Calculated properties

compound  space group  functional  remark  atomic volume [A^3/atom]  expt.
Pd<sub>2</sub>TiSc  P4/mmm  PET-OMat-S (machine-learned potential)  -  17.2  -
AlAgTeSe  I2<sub>1</sub>2<sub>1</sub>2<sub>1</sub>  LDA  -  26.0  -
Pd<sub>8</sub>SbSe<sub>2</sub>  C2/m  PET-OMAD-S (machine-learned potential)  -  15.7  -
SrPdSb  P-6m2  r2SCAN  -  27.1  -
Sn<sub>2</sub>Cu<sub>2</sub>Pr  P4/nmm  PBEsol  -  20.4  -
Zn<sub>3</sub>NiRh<sub>2</sub>  P4/mmm  PBEsol  -  12.6  -
Ta2WTe3S3  Cm  rev-vdW-DF2  -  22.6  -
Mg<sub>2</sub>Si<sub>2</sub>PAs<sub>3</sub>  P1  PBEsol  -  22.7  -
NiCuLaGe<sub>2</sub>  P4/nmm  r²SCAN+rVV10  -  17.3  -
wurtzite BAs  -  PBEsol  -  13.6  BAs (F-43m): volume = 13.63 Å³/atom (diffraction)
Cu2CdSiSSe3  Cm  PET-OMAD-S+D3(BJ) (machine-learned potential)  -  20.3  -
Sn<sub>3</sub>Pt<sub>7</sub>  C2/m  r²SCAN+SOC  -  16.9  -
K2PbSnGeSe4  Cm  MACE-MPA-0 (machine-learned potential)  -  31.1  -
GaAlMo<sub>4</sub>W<sub>2</sub>  Pmmm  HSE06  -  15.0  -
Au4Al3  I4/mmm  PBEsol  -  16.2  -
Ni<sub>2</sub>MnPt<sub>6</sub>Fe<sub>3</sub>  C2/m  r²SCAN+rVV10  not the ground state  13.7  -